At the PBE level, GaScO3 [Pnma] shows a ΔE relative to R3c of 15.12 meV per atom.

At the LDA level, Co2Ir [P-3m1] (under uniaxial strain of -1.2% in the [0001] direction) (remark: not the ground state) shows a V/N of 11.5 Å^3/atom.

At the LDA level, a 2D form of ReMo2S5Se (+1.6% in-plane biaxial strain) (remark: doubtful) shows an electron work function of 4.37 eV.

According to PBEsol, SnFe6Ge2Si3 [P3m1] (under uniaxial strain of +3.6% in the [0001] direction) has an average transverse strain of -0.732 %.

At the LDA level, Al2RuNi [P4/mmm] shows a V/N of 12.2 Å^3/atom.

According to PBEsol, In6Zn3Nb4Si3 [Pmm2] has a calculated bandgap energy of 0.00 eV.

At the PW91 level, AlN [F-43m] ((111) plane strained biaxially by -2%) (remark: without LO-TO splitting) shows a highest Γ-point phonon frequency of 675 cm^-1. In experiments on AlN (F-43m), the highest zone-centre phonon is 646 cm⁻¹ (film, infrared spectroscopic ellipsometry).

At the PBEsol level, BiTe [Fm-3m] shows a near-Fermi-level density of states (DOS, window half-width ≈ 0.2 eV) of 0.756 states/eV per atom and a mean Fermi velocity ⟨vF⟩ of 12.37 10⁵ m/s.

At the PBEsol level, GaCr2AuO4 [C2/m] (remark: not the ground state) shows a near-Fermi-level density of states (DOS, window half-width ≈ 0.2 eV) of 0.247 states/eV per atom, a spin polarisation in the vicinity of the Fermi level of 15.60 % and a largest single-site spin moment (m_max) of 2.263 Bohr magnetons.

At the PBEsol level, SnCs2Br6 [Fm-3m] (lattice parameters set to Cs2SnI6 values) (remark: without LO-TO splitting) shows a highest Γ-point phonon frequency of 200 cm^-1.

According to PBE, IrRuLi4O6 [C2] has a mean distance between the lithium site and the 6 closest atoms of 2.128 Å.

According to PBE, CdY4As4S [R3m] has a unit-cell edge length a of 4.518 Å, a c lattice constant of 55.28 Å, a D_calc of 4.077 g/cm³ and a nearest-neighbor distance averaged over all atoms of 2.717 Å.

At the revTPSS level, NiCoFe2B4 [Pm] (applied [001]–[010] shear of +5.4%) shows a total magnetic moment per atom of 0.17 Bohr magnetons per atom.

At the PBE level, Cd2HgSe3 [Imm2] shows a V/N of 30.2 Å^3/atom.

At the GFN1-xTB (tight binding) level, In3BP4 [P-43m] (remark: without LO-TO splitting) shows a highest Γ-point phonon frequency of 484 cm^-1.

According to PET-OMAD-S (machine-learned potential), GaScN2 [P3m1] (+3% (11-20) biaxial strain, out-of-plane dimension fixed) has a strain energy per atom of 23.59 meV per atom and a half-trace of the in-plane stress tensor (compression negative) of 9.315 GPa.

According to PBEsol, Cs4ZnCl6 [Im-3m] (-3% uniaxial strain along [001]) has a strain energy per atom of 2.122 meV per atom and a uniaxial stress (+ tensile, − compressive) of -0.460 GPa.

According to GFN1-xTB (tight binding), wurtzite InAs [P63mc] (-1% biaxial strain in the (11-20) plane) has a strain energy per atom of 1.267 meV per atom and a half-trace of the in-plane stress tensor (compression negative) of -0.721 GPa.

At the PBE level, Na2S [P63/mmc] shows a V/N of 20.8 Å^3/atom. Measurements on Na2S (Fm-3m) find a volume of 23.39 Å³/atom (diffraction).

At the HSE06@PBE level, Li3CsS2 [P-3m1] ((0001) plane strained biaxially by +1%) shows a calculated smallest direct gap of 3.805 eV.

At the r2SCAN level, Cr2Ca2O5 [Pbam] ((001) plane strained biaxially by +2%) (remark: not the ground state; doubtful) shows a strain energy per atom of 5.768 meV per atom.

According to PBE, CrMo2Sc [P2/m] has a calculated bandgap energy of 0.00 eV.

At the LDA level, tetragonal TiBaO3 shows a D_calc of 6.309 g/cm³, a nearest-neighbor distance averaged over all atoms of 2.087 Å, a unit-cell edge length a of 3.932 Å, a c lattice constant of 3.970 Å and a mean distance between the barium site and the 8 closest atoms of 2.770 Å. Measurements on TiBaO3 (P4mm) find a density of 6.017 g/cm³ and a = 3.995, c = 4.034 Å (tetragonal, 298 K).

At the MACE-MPA-0 (machine-learned potential) level, β-Li3PO4 (under uniaxial strain of +2.4% in the [001] direction) shows a strain energy per atom of 2.111 meV per atom and a uniaxial stress (+ tensile, − compressive) of 2.751 GPa.

According to MACE-MPA-0 (machine-learned potential), MoWGeSi3 [P4mm] ((001) plane strained biaxially by -1%) has a strain energy per atom of 5.160 meV per atom and a half-trace of the in-plane stress tensor (compression negative) of -6.078 GPa.

According to MACE-MPA-0 (machine-learned potential), SnTaS4 [Cmmm] (remark: doubtful: it relaxed to a cell whose proportions differ from the given one's by over 8%) has a wavenumber of the lowest-lying optical phonon at the Brillouin zone centre (negative if imaginary) of -52.83 cm^-1.

At the PBEsol level, MoHfO5 [C2/m] (under uniaxial strain of -0.8% in the [100] direction) shows a longest Mo–neighbour distance in the first coordination sphere of 1.996 Å and an average transverse strain of 0.291 %.

At the LDA level, PtCo3Rh [R3m] shows a total magnetic moment per atom of 1.09 Bohr magnetons per atom.

According to r2SCAN, Mo2Se3Te [P3m1] ((0001) plane strained biaxially by -1%) has a hole effective mass (harmonic mean over directions) of 1.219 mₑ.

At the PBEsol level, HgMg3O4 [Cm] shows a mean distance between the mercury site and the 5 closest atoms of 2.409 Å.

According to LDA, antiperovskite AgCu3N (remark: doubtful: it includes the strain energy of another functional's geometry) has an E_form of 0.13 eV/atom.

At the PET-OMAD-S (machine-learned potential) level, NbP [I41md] shows a V/N of 15.6 Å^3/atom.